First-principles data

Q: What does HSE06+D3 give for In2SnS (space group I-42d)?
A: The calculated electronic band gap is 0.42 eV.

Task: estimate the r2SCAN+rVV10 result for SnCoNb (space group F4̄3m).
Answer: shear modulus 88 GPa and Young's modulus 225 GPa

Task: estimate the DFT-r2SCAN result for SnPtSe (space group P2₁3).
Answer: calculated electronic band gap 0.59 eV

Task: estimate the r2SCAN+U result for perovskite VCdO₃ (space group Pnma).
Answer: surface oxygen vacancy formation energy 3.21 eV

Q: What does the study of doping limits (r2SCAN+rVV10, against HSE06's band edges) give for InBa₂Se₄ (space group P2₁/c)?
A: The upper limit of the Fermi level under n-type doping, measured down from the CBM is 0.38 eV, the p-type Fermi level limit above Ev is 0.23 eV and the higher of the two doping limits, each measured into the gap from its band edge is 0.38 eV.

Q: What does DFT-r2SCAN give for CrTiAs (space group P6̄2m)?
A: The bulk modulus K is 116 GPa.

Task: estimate the DFT-r2SCAN result for the HfAs (010) surface (space group Cmcm).
Answer: surface energy γ 1.18 J/m²

Q: What does DFT-r2SCAN give for Pb₈Te (space group I4/mmm)?
A: The mean atomic volume is 31.2 Å³ per atom.

Q: What does DFT-PBEsol give for the B2 AlIr (110) surface?
A: The surface energy γ is 2.03 J/m².

Q: What does GW (G0W0 from r2SCAN) give for tetragonal thallium indium diselenide (start: r²SCAN)?
A: The calculated electronic band gap is 1.55 eV.
Experiment gives it a band gap of 1.12 eV (thermal gap from electrical transport).

Q: What does r2SCANh give for AgGaSeS (space group Cc)?
A: The calculated electronic band gap is 1.84 eV.
In the lab, AgGaSeS (alloy, I-42d) shows a band gap of 2.33 eV (nanostructure, UV-vis absorption edge extrapolation).

Task: estimate the r2SCAN+U result for V₁₀SrO₁₅ (space group Cmce) (remark: the magnetic order is undecided).
Answer: maximum local magnetic moment 1.73 Bohr magnetons, saturation magnetization 0.00 T and FM stabilisation energy against the most favourable competing order -58 meV per magnetic atom

Task: estimate the r2SCAN+rVV10 result for CdHgMg₂S₄ (space group Pmn2₁).
Answer: heat of formation -1.06 eV atom⁻¹

Task: estimate the DFT-HSE06 result for Nb₂₄LuLa₇O₇₂ (space group Cm).
Answer: calculated electronic band gap 3.30 eV

Task: estimate the r2SCAN+rVV10 result for gunningite (ZnSO₄·H₂O).
Answer: mean atomic volume 9.6 Å³ per atom
When it is measured, the volume is 9.83 Å³/atom (diffraction).

Q: What does DFT-r2SCAN give for CrBe₃₁O₃₂ (space group Cm)?
A: The calculated electronic band gap is 1.04 eV.

Q: What does DFT-r2SCAN give for Os₄Ta₃Mg (space group I4/mmm)?
A: The bulk modulus K is 278 GPa.

Q: What does DFT-r2SCAN give for AlZn₂CuS₄ (space group I4̄2m)?
A: The lowest antisite pair formation energy is 0.32 eV.

Task: estimate the DFT-r2SCAN result for Zn₂CaSb₂ (space group P3̄m1).
Answer: heat of formation -0.57 eV atom⁻¹

Task: estimate the DFT-r2SCAN result for the (321) surface of Ti6ZnSb (space group Pm-3).
Answer: vacuum work function 3.62 eV

Q: What does DFT-r2SCAN give for a Fe interstitial in ruthenium trioxide (space group P6₃22)?
A: The single-atom iron binding energy in the host is 5.26 eV, the change in cell volume induced by one extra iron atom is 8.2 Å^3 and the ΔM_tot of the cell on adding one Fe atom is 3.65 Bohr magnetons.

Q: What does DFT-r2SCAN give for the α-Zr₅Si₄ (110) surface?
A: The surface energy γ is 1.94 J/m².

Task: estimate the BEEF-vdW result for a H interstitial in Pd₂Ca₃ (space group R3̄).
Answer: single-atom hydrogen binding energy in the host 0.52 eV, change in cell volume induced by one extra hydrogen atom -7.4 Å^3 and ΔM_tot of the cell on adding one H atom 0.00 Bohr magnetons

Task: estimate the r2SCANh result for Ag16Cu8P8SeS31 (space group P1).
Answer: calculated band gap with SOC 2.21 eV, density 4.60 g/cm³ and E_compound − E_competing phases 9 meV atom⁻¹

Q: What does r2SCAN+rVV10 give for the half-Heusler yttrium platinum antimonide (210) surface?
A: The surface energy γ is 1.52 J/m².

Task: estimate the r2SCAN+rVV10 result for Y₂Ba₃O₆ (space group Cmce).
Answer: density 5.60 g/cm³ and atomisation energy per atom 6.25 eV atom⁻¹

Task: estimate the DFT (LDA) result for the Ba₃Ge₅ (110) surface (space group Cmcm).
Answer: surface energy γ 0.66 J/m²

Task: estimate the DFT-r2SCAN result for SnZr₃ (space group I4̄).
Answer: shear modulus 38 GPa and Young's modulus 102 GPa

Task: estimate the r2SCAN+rVV10 result for Pt₂Se₃ (space group R3̄m).
Answer: density 10.29 g/cm³, E_compound − E_competing phases 16 meV atom⁻¹, atomisation energy per atom 4.47 eV atom⁻¹ and density of states at the Fermi level 0.24 per eV per atom

Q: What does the study of doping limits (r2SCAN+rVV10, against HSE06's band edges) give for Cd₂MgTe₂S (space group Cmc2₁)?
A: The upper limit of the Fermi level under n-type doping, measured down from the CBM is -0.14 eV and the p-type Fermi level limit above Ev is -0.03 eV.

Q: What does DFT-r2SCAN give for the sillenite bismuth silicon oxide (110) surface (on: anion)?
A: The anion-site adsorption energy of CH₃ is 1.02 eV.

Q: What does DFT-r2SCAN give for wurtzite-stannite copper zinc germanium sulfide (space group Pmn2₁)?
A: The ion-clamped dielectric constant (r²SCAN) is 7.44.
Experimentally, Cu2ZnGeS4 (phase not stated) has an electronic permittivity of 6.3 (Sellmeier extrapolation to infinite wavelength, spectroscopic ellipsometry).